BEEF-vdW predicts that Sc4In3N7 [R3m, no. 160] (uniaxial strain ∥ [0001]: -4.5%) has a volume per atom of 11.9 Å3/atom.
MACE-MPA-0 (machine-learned potential) predicts that Sc4Au3In [R-3m, no. 166] (under 3 GPa pressure) (remark: without LO-TO splitting) has a highest Γ-point phonon frequency of 197 1/cm.
WC predicts that BaNiGe [P4/nmm] (on the lattice of CaNiGe) has a near-Fermi-level density of states (DOS, window half-width ≈ 0.2 eV) of 0.830 states/eV per atom.
WC gives TiTa3C2 [P3m1, no. 156] a calculated VBM–CBM gap of 0.00 eV.
PET-OMat-S (machine-learned potential) gives Fe2Zn2Ge [P-3m1, no. 164] a formation energy of 0.02 eV/atom.
PBEsol gives LiAu2BiCl6 [R-3, no. 148] (remark: without LO-TO splitting) a highest Γ-point phonon frequency of 255 1/cm.
HSE06 predicts that NaAlS2 [R-3m] (on the lattice of AgAlS2) has a calculated minimum direct band gap of 2.726 eV.
r2SCAN gives Sc2AlN3 [P-3m1, no. 164] ((0001) plane strained biaxially by +0.8%) (remark: without LO-TO splitting) a highest Γ-point phonon frequency of 708 1/cm.
PET-OMat-S (machine-learned potential) predicts that half-Heusler ScPdBi has a formation energy of -0.79 eV/atom.
r2SCAN predicts that Zn2GaPN4 [I-4, no. 82] ((001) plane strained biaxially by +2%) has a lowest ω_opt(Γ) (< 0 if imaginary) of 172.4 1/cm.
PBEsol predicts that MgZn2Sb2 [P-3m1, no. 164] has a volume per atom of 23.0 Å3/atom.
MACE-MPA-0 (machine-learned potential) gives Mn5Fe [P-62m, no. 189] (remark: without LO-TO splitting) a highest Γ-point phonon frequency of 225 1/cm.
vdW-DF-C09 gives rhodium monoboride (RhB) [Immm, no. 71] a near-Fermi-level density of states (DOS, window half-width ≈ 0.2 eV) of 0.465 states/eV per atom and a Fermi velocity averaged over the Fermi surface of 3.428 10⁵ m/s.
HSE06 predicts that CsTaO3 [Pm-3m] has a calculated VBM–CBM gap of 3.07 eV.
r2SCAN predicts that Hg2Mn2S3Te [Pm, no. 6] has a total magnetic moment per atom of 0.00 Bohr magnetons per atom.
LDA gives ordered Cs0.5Rb0.5Cl [P4/mmm, no. 123] a calculated minimum direct band gap of 4.683 eV.
HLE17 predicts that ilmenite cadmium metastannate [R-3, no. 148] has a calculated minimum direct band gap of 2.163 eV. Measurements on it find a band gap of 3.07 eV (ilmenite).
PBE0 predicts that Cu2O3 [Fdd2] (remark: doubtful) has a calculated VBM–CBM gap of 2.19 eV.
PET-OMAD-S (machine-learned potential) predicts that Hf2ZrTiN4 [P3m1, no. 156] has an elastic stiffness coefficient c44 of 126.0 GPa, an isotropic Poisson ratio (VRH) of 0.255, a longitudinal wave velocity of the polycrystalline aggregate of 6.496 km s⁻¹, an isotropic aggregate VS of 3.725 km s⁻¹ and a θD from the mean sound velocity of 554.9 K.
optPBE-vdW predicts that trigonal lithium metaniobate has a volume per atom of 10.8 Å3/atom. Experimentally, it has a volume of 10.62 Å³/atom (300 K, diffraction).
PET-OMat-S (machine-learned potential) predicts that RbBiS2 [R3m, no. 160] has a formation energy of -0.76 eV/atom.
TM gives ScRhAu2 [P4/mmm, no. 123] a formation energy of -0.66 eV/atom.
PBEsol gives Ba2CdBi2 [Cmc2_1, no. 36] a formation energy of -0.79 eV/atom.
WC predicts that BaCa8AsP5 [P1] (remark: doubtful: it includes the strain energy of another functional's geometry) has a formation energy of -1.14 eV/atom.